DFT results

Bi2NiRuTi2 [I-42d] was studied in PBEsol (remark: without LO-TO splitting), where its highest optical phonon frequency at Γ equals 259 cm⁻¹.
Within PBEsol, MoTa4 [R-3m] (remark: without LO-TO splitting) is found to have a highest optical phonon frequency at Γ of 208 cm⁻¹.
PbBe3S4 [P-43m] was studied in PBEsol (remark: without LO-TO splitting), where its highest optical phonon frequency at Γ equals 488 cm⁻¹.
Within PET-OMat-S+D3(BJ) (machine-learned potential), ordered Mg0.4Hg0.6Te [I-4m2] (remark: without LO-TO splitting) is found to have a highest optical phonon frequency at Γ of 272 cm⁻¹.
Within PET-OMAD-S (machine-learned potential), VTaS5 [P-1] (remark: without LO-TO splitting) is found to have a highest optical phonon frequency at Γ of 442 cm⁻¹.
Sn2Cu3Sb [P4/mmm] was studied in PET-OMAD-S (machine-learned potential) (remark: without LO-TO splitting), where its highest optical phonon frequency at Γ equals 121 cm⁻¹.
Cu2CdSiS2Se2 [Fmm2] was studied in MACE-MPA-0 (machine-learned potential) (remark: without LO-TO splitting), where its highest optical phonon frequency at Γ equals 425 cm⁻¹.
Pd6MnZr [P4/mmm] was studied in MACE-MPA-0 (machine-learned potential) (remark: without LO-TO splitting), where its highest optical phonon frequency at Γ equals 192 cm⁻¹.
Within SG4, K2AuCuSe2 [C2/m] (remark: without LO-TO splitting) is found to have a highest optical phonon frequency at Γ of 318 cm⁻¹.
Within PET-OMat-S (machine-learned potential), Sn2InAg9 [P-6m2] (remark: without LO-TO splitting) is found to have a highest optical phonon frequency at Γ of 151 cm⁻¹.
Within MACE-MPA-0 (machine-learned potential), SnY4La4Ge3S2 [Amm2] (remark: without LO-TO splitting) is found to have a highest optical phonon frequency at Γ of 435 cm⁻¹.
Within SevenNet-0 (machine-learned potential), Pt3Ti3GeSi2 [Imm2] (remark: without LO-TO splitting) is found to have a highest optical phonon frequency at Γ of 289 cm⁻¹.
Within MACE-MPA-0 (machine-learned potential), Sr2AlGaSn2H2 [P3m1] (remark: without LO-TO splitting) is found to have a highest optical phonon frequency at Γ of 1311 cm⁻¹.
PbAg2S3 [Cc] was studied in PET-OMat-S (machine-learned potential) (remark: without LO-TO splitting), where its highest optical phonon frequency at Γ equals 267 cm⁻¹.
AuKRbP [P2_1/m] was studied in SevenNet-l3i5 (machine-learned potential) (remark: without LO-TO splitting), where its highest optical phonon frequency at Γ equals 298 cm⁻¹.
Co4PtNiAl2 [Cmmm] was studied in MACE-MPA-0 (machine-learned potential) (remark: without LO-TO splitting), where its highest optical phonon frequency at Γ equals 329 cm⁻¹.
AgBa2SbO6 [I4/m] was studied in SevenNet-0+D3(BJ) (machine-learned potential) (remark: without LO-TO splitting), where its highest optical phonon frequency at Γ equals 618 cm⁻¹.
Within MACE-MPA-0 (machine-learned potential), In2AgCuNi2 [Amm2] (remark: without LO-TO splitting) is found to have a highest optical phonon frequency at Γ of 225 cm⁻¹.
Li2GeCl4 [I4/mmm] was studied in rev-vdW-DF2 (remark: without LO-TO splitting), where its highest optical phonon frequency at Γ equals 438 cm⁻¹.
Within PET-OMat-S (machine-learned potential), ordered GaTe0.5S0.5 [P4/mmm] (using the Al2TeS cell parameters) (remark: without LO-TO splitting) is found to have a highest optical phonon frequency at Γ of 184 cm⁻¹.
Within PBEsol, LiNbO3-type magnesium metatitanate (remark: without LO-TO splitting) is found to have a highest optical phonon frequency at Γ of 782 cm⁻¹. Experimentally, MgTiO3 (R-3) has a highest zone-centre phonon of 714 cm⁻¹ (powder, 293 K, Raman spectroscopy).
Within SevenNet-0 (machine-learned potential), GaZn2AgO4 [I-42m] (remark: without LO-TO splitting) is found to have a highest optical phonon frequency at Γ of 601 cm⁻¹.
Within PET-OMat-S (machine-learned potential), BaLaPd2As2 [P-3m1] (remark: without LO-TO splitting) is found to have a highest optical phonon frequency at Γ of 191 cm⁻¹.
Within PBEsol, Rb2TeCl4Br2 [I4/mmm] (remark: without LO-TO splitting) is found to have a highest optical phonon frequency at Γ of 270 cm⁻¹.